DFT (r2SCAN) gives the radium cadmium antimonide RaCd2Sb2 in P-3m1 (at 4 GPa) a calculated band gap of 0.38 eV.
SG4 gives A15 PtTa3 a calculated band gap of 0.00 eV. When it is measured, the band gap is 0 eV (A15, a metal, no gap).
vdW-DF-C09 predicts that NiCu2 in I4/mmm (-2.4% uniaxial strain along [110]) has a calculated band gap of 0.00 eV.
DFT (PBEsol) gives Ga2SeTe2 in Cc a calculated band gap of 0.97 eV. As measured, Ga2SeTe2 (defect zincblende, vacancies without long-range order, F-43m) has a band gap of 1.27 eV (optical transmission and reflectance).